First-principles data

## In2ThSe3 [P21/m]
r2SCAN+rVV10 results
cell volume per atom: 31.8 Å³ per atom

## BiSbTe3 [P2/m]
r2SCAN+rVV10 results
calculated bandgap: 0.47 eV

## Ag2CdSnSe2S2 [C2]
r2SCAN+rVV10 results
density: 5.40 g/cc
energy relative to the most stable decomposition products: 20 meV atom⁻¹
crystal binding energy relative to isolated atoms: 3.24 eV per atom

## Rh6AgIn5 [Cmmm]
RPBE results
DFT-RPBE adsorption energy E_ads of O: 1.12 eV
OOH adsorption energy (RPBE): 3.67 eV
E_ads(O) − E_ads(OOH) (RPBE): -2.55 eV

## HgZn2Se3 [Cc]
r2SCAN+rVV10 results
cell volume per atom: 24.4 Å³ per atom

## malayaite (CaSnSiO5)
r²SCAN results
density: 4.52 g/cc
energy relative to the most stable decomposition products: -3 meV atom⁻¹
crystal binding energy relative to isolated atoms: 5.78 eV per atom
experiment: density 4.3 g/cm³ (malayaite)

## SrHf(BO3)2 [R-3]
HSE results
cell volume per atom: 12.2 Å³ per atom

## Y3Si6N11 [P4bm]
PBEsol ΔSCF, scaled to measurement results
estimated position of the lowest-energy 4f–5d absorption of trivalent cerium: 2.29 eV

## Tm4GaS3 [I4/mmm]
r2SCAN+rVV10 results
remark: 4f moments left out
magnetic moment: 0.00 μ_B/atom

## LaPS [Pnma]
HSE results
calculated lowest direct bandgap: 1.28 eV

## HfNi4As2 [P42/mnm], interstitial H
r²SCAN results
interstitial hydrogen binding energy: -0.12 eV
ΔV_rel(H_i): 3.9 Å3

## TlScTiO4 [P4/nmm]
r2SCAN+rVV10 results
density: 6.33 g/cc
energy relative to the most stable decomposition products: 117 meV atom⁻¹
crystal binding energy relative to isolated atoms: 6.16 eV per atom

## CaCu2O4 [I41/a]
r²SCAN results
density: 5.02 g/cc
energy relative to the most stable decomposition products: -76 meV atom⁻¹
crystal binding energy relative to isolated atoms: 4.54 eV per atom

## Co2Ge [Pnma], no spin
r²SCAN results
E_f: 0.08 eV per atom

## BaSeO3 [P21/m]
HSE results
magnetic moment: 0.00 μ_B/atom

## LiCa2NiN2 [Pmmm]
r²SCAN results
cell volume per atom: 15.1 Å³ per atom

## Ca4SiN4 [P21/c]
r²SCAN results
density: 3.04 g/cc
energy relative to the most stable decomposition products: -8 meV atom⁻¹
crystal binding energy relative to isolated atoms: 4.83 eV per atom

## La2RuIn8 [P4/mmm]
r2SCAN+rVV10 results
modulus of rigidity (G): 43 GPa
Young's modulus E: 106 GPa

## Li6Nb2O7 [C2/c], start: r²SCAN
G0W0 from r2SCAN results
smallest direct quasiparticle gap from G0W0 on top of r2SCAN: 1.79 eV
difference between the direct and fundamental band gaps (G0W0 from r2SCAN): 0.38 eV

## TlEr3Te2 [C2/m]
r2SCAN+rVV10 results
modulus of rigidity (G): 34 GPa
Young's modulus E: 87 GPa

## CaCu2Si2 [I4/mmm]
r2SCAN+rVV10 results
cell volume per atom: 15.9 Å³ per atom
experiment: volume 16.32 Å³/atom (diffraction)

## Zr3Cu4Ga4 [Immm]
r²SCAN results
magnetic moment: 0.00 μ_B/atom

## (013)-oriented Nb6Mo5Os surface [Immm]
r²SCAN results
work function: 3.79 eV

## CaV3O8 [P21/m]
r²SCAN results
density: 3.55 g/cc
energy relative to the most stable decomposition products: 15 meV atom⁻¹
crystal binding energy relative to isolated atoms: 5.99 eV per atom